Compound	Space group	System	Method	Remark	Result	expt.
cubic ZrBaO3	-	-	GGA-PBEsol	-	me* 0.48 mₑ	-
orthorhombic Li2Si2O5	Ccc2, no. 37	+2% isotropic strain within the (001) plane	HSE06@PBE	-	computed energy gap 6.99 eV	-
rhombohedral InZnPS	R3m, no. 160	-	HSE06@PBE	-	computed energy gap 1.55 eV	-
cubic Be4TeO7	F-43m, no. 216	12 GPa	SCAN	-	computed Eg^dir 2.534 eV	-
MgSiO3	C2/m	-	PBE0@PBE	-	computed Eg^dir 7.780 eV	MgSiO3 (enstatite, Pbca): band gap = 8.8 eV (300 K, normal-incidence specular reflectance)
rhombohedral Mg2GeSiO6	R3, no. 146	-	GGA-PBEsol	-	bulk modulus 187 GPa	-
tetragonal TiPbO3	P4mm, no. 99	+3% uniaxial deformation along [110]	MACE-MPA-0 (machine-learned potential)	-	V/N 14.5 Å^3/atom	unstrained TiPbO3 (P4mm): volume = 12.68 Å³/atom (298 K, diffraction)
rhombohedral AlNb4CN4	R3m, no. 160	7.5 GPa	GGA-PBE	-	computed energy gap 0.00 eV	-
Au5Sn	R32	-	GGA-PBE	-	E_f -0.05 eV atom⁻¹	formation enthalpy = -34.8 kJ/mol, or -0.0601 eV/atom (ζ′, hcp)
orthorhombic SnCu3	Pmmn, no. 59	-	BLYP	-	DOS within ~0.2 eV of EF 0.288 states/eV per atom	-
monoclinic Ni4Pd4Ge3Si5	Pm, no. 6	-	GGA-PBEsol	-	average distance from the Pd site to the atoms in its nearest-neighbour shell 2.544 Å	-
CdI2-type MgI2	P-3m1, no. 164	ε_biax = +2.4% in the (0001) plane, all other strains zero	PBE+D3(BJ)	-	avg. NN distance rNN 2.941 Å; distance from iodine to the closest atom in its first coordination shell 2.941 Å; longest I–neighbour distance in the first coordination sphere 2.941 Å	-
KCrH3	Pm-3m	-	r²SCAN	without LO-TO splitting	highest optical phonon frequency at Γ 1091 cm⁻¹	-
rhombohedral MgLi2Si2O6	R-3, no. 148	-	PBE+D3	-	computed energy gap 3.56 eV	-
alpha-quartz GeO2	P3221, no. 154	-	GGA-PBEsol	-	V/N 13.6 Å^3/atom	volume = 13.53 Å³/atom (diffraction)
trigonal NbGaCGe	P3m1, no. 156	-	PET-OMat-S (machine-learned potential)	-	lowest zone-center optical phonon frequency (negative if imaginary) -59.29 cm⁻¹	-